Simulation summary

- Ti2MnFeRuCu in P4/nmm: r²SCAN formation energy per atom -0.36 eV per atom
- AgRuO(PO4) in C2/c: HSE06+D3 magnetic moment 0.00 μB/atom
- ordered GaAs0.75P0.25 in I-42m: r²SCAN density ρ 5.03 g/cc, decomposition energy (negative if stable) 3 meV per atom, cohesive energy per atom 3.39 eV per atom
- CuAu5Se3 in P-1: r²SCAN+rVV10 formation energy per atom -0.04 eV per atom
- LuYCo2C2 in Pmmm, (001) surface: r²SCAN specific surface energy 2.14 J/m^2
- SrLaNi8B2 in P6/mmm: r²SCAN average volume per atom 12.8 Å³ per atom
- Mg14AlCr3O6(CO3)14 in R3: HSE calculated electronic band gap 3.72 eV
- chalcopyrite MgGeSb2: r²SCAN+rVV10 formation energy per atom -0.11 eV per atom
- Mn3FeV2F12 in P-1: r²SCAN+U magnetic moment 0.06 μB/atom
- AgZnAlO3 in P3: r²SCAN magnetic moment 0.00 μB/atom
- Si3O4N2H2 in I-42m: HSE calculated electronic band gap 6.41 eV
- MgRu3Sb3 in Pm: r²SCAN+rVV10 density ρ 9.18 g/cc, decomposition energy (negative if stable) 91 meV per atom, cohesive energy per atom 4.51 eV per atom, DOS(EF) 0.29 per eV per atom
- Li4Cu5AuAs2Cl2 in I4/mmm: r²SCAN average volume per atom 15.6 Å³ per atom
- Li4NbV2Mo5N12 in P-6: r²SCAN magnetic moment 0.06 μB/atom
- CrVO4 (chromium orthovanadate) in Cc: r²SCANh average volume per atom 10.0 Å³ per atom; vs measured: CrVO4 (Cmcm): volume = 11.38 Å³/atom (diffraction)
- LaAlSiS5 in P21/c: r²SCAN+rVV10 density ρ 3.14 g/cc, decomposition energy (negative if stable) 27 meV per atom, cohesive energy per atom 5.00 eV per atom
- Cs5Li3Al6TiF30 in Cm: G0W0@r²SCAN G0W0-corrected r2SCAN minimum direct band gap 6.41 eV, energy of the minimum direct gap above Eg in r²SCAN-based G₀W₀ 0.01 eV
- BaTmFe2O5 in Pmma: r²SCAN+U density ρ 7.17 g/cc, decomposition energy (negative if stable) 29 meV per atom
- Sr2Cu3Co2N3 in Cmcm: r²SCAN formation energy per atom -0.15 eV per atom
- Zn3NiO4 in Cm: r²SCAN+U energy gain ΔE of the spin-spiral (SS) state vs. the lowest collinear state 0.0 meV per magnetic atom, spin rotation per unit length along the spiral propagation direction 0 ° per nm, angle away from parallel or antiparallel alignment for the spiral's nearest rotating spins 0.00 degrees
- YCo4Si in Cmmm: r²SCAN calculated electronic band gap 0.00 eV
- Re3Se4Cl in P-1: r²SCAN+rVV10 magnetic moment 0.00 μB/atom
- Zn2TiTe4 in Pnnm: r²SCAN+rVV10 density ρ 5.95 g/cc, decomposition energy (negative if stable) 96 meV per atom, cohesive energy per atom 3.18 eV per atom, DOS(EF) 0.14 per eV per atom
- CoGe7 in P-3m1: r²SCAN density ρ 5.99 g/cc, decomposition energy (negative if stable) 90 meV per atom, cohesive energy per atom 3.92 eV per atom, DOS(EF) 0.28 per eV per atom
- GaSnTaS5 in P1: r²SCAN+rVV10 formation energy per atom -0.83 eV per atom
- Cr6B in Cmcm: r²SCAN magnetic moment 0.00 μB/atom
- Cu2SeO6 in P-1: r²SCAN+rVV10 average volume per atom 12.5 Å³ per atom
- Zr6AlGe in P-1: r²SCAN magnetic moment 0.00 μB/atom
- W6Ge in P21/m: r²SCAN formation energy per atom 0.14 eV per atom
- Na3TbHfO5 in P21/c: r²SCAN formation energy per atom -2.92 eV per atom
- TlI-type tin(II) sulfide: derived from the RPA on formation and cohesion (on r²SCAN's orbitals) RPA-calculated energy of formation per atom of sulfur -1.06 eV
- Cu(OH)Br in P21/c: r²SCAN+rVV10 density ρ 4.81 g/cc, decomposition energy (negative if stable) 10 meV per atom, cohesive energy per atom 3.45 eV per atom